Formula	Space group	Case	measured	Functional	Remark	Result
CsRaBi	P4/nmm	-	-	r2SCAN+rVV10	-	formation energy -0.80 eV/atom
YCo5	P6/mmm	double counting: fixed, kelvin: 600	-	PBEsol+DMFT at 600 K with a fixed double counting	-	magnetic ions' share of the states at the poorer edge of the gap by DMFT, taken as 0 if there is no gap or a wide band sets it 0.0 %; mean lasting moment of the Co atoms by DMFT 0.7 μB
Cs2 S10 Sn5 Xe3	No. 12	-	-	DFT (r2SCAN)	-	volume 29.5 Å³/atom
Fe2 Na1 O6 Os1	No. 146	-	-	r2SCAN+rVV10	-	theoretical band gap 0.90 eV
B6 Tc2 U1	No. 166	-	-	DFT (r2SCAN)	-	volume 9.5 Å³/atom
beta-beryllium oxide	-	-	BeO (P63mc): Young's modulus 310 GPa (ceramic, 98% BeO); BeO (wurtzite, P63mc): shear modulus 167 GPa	DFT (r2SCAN)	-	shear modulus 139.9 GPa; Young's modulus 344 GPa
Sb2Te2S	P-3m1	-	-	hybrid DFT (HSE06)	-	theoretical least direct gap 0.51 eV
B4CO4	Cmc21	-	-	DFT (r2SCAN)	-	formation energy -1.82 eV/atom
manganese bismuth	No. 129	-	MnBi (P63/mmc): ordered moment 3.5 μB (single crystal, for Mn, 300 K, single-crystal neutron diffraction), saturation magnetisation 0.848 T (extrapolated to 0 K)	r2SCAN+rVV10	-	largest atomic moment 4.21 μB; magnetisation 0.82 T; size of the spin polarisation at Fermi level 100 %; lead of parallel spins over the best other order 10 meV per magnetic atom
Fe6 Ge6 Zr1	No. 191	-	-	DFT (r2SCAN)	-	formation energy -0.21 eV/atom
L21 Cu₂MnAl	-	-	ordered moment 3.7 μB (for Mn, 77 K, neutron diffraction), saturation magnetisation 0.912 T (low temperature, T to 0 K)	DFT-PBE	-	largest atomic moment 3.37 μB; magnetisation 0.78 T; size of the spin polarisation at Fermi level 0.0 %; lead of parallel spins over the best other order 110 meV per magnetic atom
Cr1 O3 Rb2	No. 64	-	-	r2SCAN+U	-	density 3.95 g/cm³; energy above competing phases 31 meV/atom
La1 Ni1 P2 Pd1	No. 119	non-spin-polarized	-	DFT (r2SCAN)	-	shear modulus 59 GPa; Young's modulus 154 GPa
LaNiAl3	I4mm	-	-	DFT (r2SCAN)	-	shear modulus 52 GPa; Young's modulus 130 GPa
Co2 Mg1 O6 Sr1	No. 15	-	-	r2SCAN+U	-	density 4.26 g/cm³
Ca1 Cd1 H4 O8 Si2	No. 1	-	-	PBEsol, on the structure from r2SCAN+rVV10	-	electronic permittivity in PBEsol 3.17
Mn1 O3 Tc1	No. 155	-	-	r2SCAN+U	-	density 5.93 g/cm³
B1 Eu1 Na1 O3	No. 15	-	-	DFT (r2SCAN)	the magnetic order is undecided	largest atomic moment 6.80 μB; magnetisation 1.12 T; lead of parallel spins over the best other order 1 meV per magnetic atom
cesium hexafluorostannate	No. 164	-	-	hybrid DFT (HSE06)	-	theoretical least direct gap 8.00 eV; density 4.56 g/cm³
Cl6 Rb2 Ti1 V1	No. 164	-	-	r2SCAN+U+rVV10	-	largest atomic moment 2.45 μB; magnetisation 0.00 T; lead of parallel spins over the best other order -1 meV per magnetic atom
antifluorite sodium telluride	-	-	-	hybrid DFT (HSE06)	-	net magnetic moment 0.00 μB/atom
Ba1 Cs1 O4 Ru1	No. 129	-	-	DFT (r2SCAN)	-	volume 16.5 Å³/atom
Ag3Pd5O12	Immm	-	-	DFT (r2SCAN)	-	volume 11.6 Å³/atom
Fe4Co3Rh	R-3m	-	-	DFT (r2SCAN)	-	largest atomic moment 3.20 μB; magnetisation 2.29 T; size of the spin polarisation at Fermi level 42 %; lead of parallel spins over the best other order 109 meV per magnetic atom